Calculated properties

BiPO4 (space group P21/m); BSE on r2SCAN; linear dichroism of the O K edge 2.78 Mb; depth of the O K edge's first peak under the conduction band by the Bethe-Salpeter equation 0.5 eV
HfVBr6 (space group R3); r2SCAN+U (remark: the magnetic order is undecided); net magnetic moment 0.38 μB/atom
Al6C3N2(0001) (space group R-3m); r2SCAN+rVV10; work function 3.68 eV
Sr2BN2Br (space group R-3m); HSE06; calculated band gap 3.54 eV
TiNi3Al2 (space group P-3m1); r2SCAN; net magnetic moment 0.00 μB/atom
Ti3NbC (space group C2/m); anisotropic Eliashberg theory in r2SCAN; superconducting temperature by anisotropic Eliashberg theory in r2SCAN, with any correction for spin-orbit coupling 4.7 K
Y2Fe2Si2C (space group C2/m); r2SCAN; volume 15.7 Å³/atom
LaZnSbO (space group P4/nmm); r2SCAN; density 6.63 g/cm³; energy above competing phases -69 meV/atom; cohesive energy 4.63 eV/atom
Sc2GaSn3 (space group I41/amd); the Boltzmann equation for a metal (on r2SCAN's electron-phonon coupling, with PBEsol's spin-orbit correction); mean free path of electrons at 300 K in r2SCAN, with any correction for spin-orbit coupling 6.6 nm; phonon-limited resistivity at 300 K 26.81 μΩ cm; resistivity at 300 K of a square wire 8 nm wide in r2SCAN, with any correction for spin-orbit coupling 34.3 μΩ cm; Drude lifetime of the electrons at 300 K in r2SCAN, with any correction for spin-orbit coupling 9.0 fs; ratio of the highest to the lowest resistivity by direction in r2SCAN, with any correction for spin-orbit coupling 3.07; phonon-limited resistivity at 300 K along the best direction in r2SCAN, with any correction for spin-orbit coupling 20.78 μΩ cm
La5B2O2N4 (space group C2/m); PBEsol; density 6.95 g/cm³; energy above competing phases -19 meV/atom; states at Fermi level 0.23 per eV per atom
CsSbS2 (space group P21/c); HSE06; calculated least direct gap 2.79 eV
FeSi-type RuSi (space group P213); HSE06 with spin-orbit coupling; calculated band gap 0.65 eV; vs experiment: band gap 0.31 eV (activated resistivity)